RuSe2 (Pa-3), on the r2SCAN structure; CAM-B3LYP; computed energy gap: 4.04 eV; vs experimental value: optical gap = 1.0 eV (298 K)
SrB6 (Pm-3m); rVV10; volume per atom: 10.6 Å³ per atom
ferroelectric Sn2P2S6; DFT-PBE; volume per atom: 25.4 Å³ per atom; vs experimental value: volume = 22.86 Å³/atom (diffraction)
pyrite-type RhSe2 (Pa-3); BLYP; spin magnetic moment μ_S on the rhodium atom: 0.00 μB
FeLa4Sb2S10 (Pbcm); r2SCAN+D4; volume per atom: 22.5 Å³ per atom; vs experimental value: volume = 22.43 Å³/atom (293 K, diffraction)
cubic Cr2NiO4; B3LYP; shear modulus (isotropic average): 65.5 GPa; E (polycrystalline average): 176 GPa; isotropic Poisson ratio ν: 0.343; elastic stiffness constant C11: 247 GPa; elastic stiffness constant C12: 156 GPa; elastic stiffness constant C13: 156 GPa; vs experimental value: C11 = 252 GPa (spinel), C12 = 140 GPa (spinel)
rock-salt KBr (Fm-3m); r2SCAN0; formation energy from the elements: -2.05 eV per atom; vs experimental value: formation enthalpy = -392.17 kJ/mol (298 K)
InHg7S6Cl5 (P-1); AM05; a: 7.547 Å; cell length b: 10.965 Å; c: 14.009 Å; lattice angle α: 110.67 deg; β: 107.21 deg; lattice angle γ: 90.71 deg
AgPdI3O9 (P-1); r2SCAN+D3; volume per atom: 15.2 Å³ per atom; vs experimental value: volume = 15.61 Å³/atom (173 K, diffraction)
Heusler Ru2MnSi (Fm-3m); DFT-PBEsol; volume per atom: 12.5 Å³ per atom
body-centered cubic Ag3PO4; BEEF-vdW; volume per atom: 14.6 Å³ per atom; vs experimental value: volume = 13.68 Å³/atom (diffraction)
L12 Rh3Ta; r2SCAN+D3; formation energy from the elements: -0.66 eV per atom